[PBEsol] CsRbLiInCl6 (space group F-43m): volume = 26.2 Å³ per atom
[PET-MAD-S 1.6 (machine-learned potential)] titanium aluminium carbide 312 MAX phase, (0001) plane strained biaxially by -1%: elastic strain energy = 2.831 meV/atom, mean in-plane stress σ∥ (positive = tensile) = -3.565 GPa
[r²SCAN] Al4P3Sb (space group #8), +1.2% shear, axes [010] and [001]: elastic strain energy = 0.502 meV/atom, τ_shear = 0.595 GPa
[revTPSS] Nb2O5 (space group Pmmn) (remark: doubtful: it includes the strain energy of another functional's geometry): enthalpy of formation = -2.61 eV/atom [lab value: Nb2O5 (high-temperature form, P2/m): formation enthalpy = -454 kcal/mol (298 K)]
[B3LYP] TiZrBa2O6 (space group #99), at the lattice parameters of Pb2ZrTiO6: computed Eg = 4.31 eV [lab value: unstrained TiZrBa2O6 (alloy, Pm-3m): band gap = 3.3 eV (diffuse reflectance)]
[rev-vdW-DF2] CuSbSe2 (space group Immm) (remark: doubtful: it includes the strain energy of another functional's geometry): ΔE relative to P4mm = 86.14 meV/atom
[GFN1-xTB (tight binding)] MoWS4 (space group #160), uniaxially strained by +3% along [1-100], zero transverse strain (remark: doubtful: it relaxed to a cell whose proportions differ from the given one's by over 8%): reciprocal of the direction-averaged inverse hole effective mass = 0.641 m₀, elastic strain energy = 7.985 meV/atom, σ_uniaxial (tensile > 0) = 4.837 GPa
[PBE] CdMg2AsP (space group #25) (remark: doubtful: the average over energy may be far from the value at the Fermi level itself, and can even change the other way): density of electronic states g(E) within roughly 0.4 eV on either side of the Fermi level = 0.129 states/eV per atom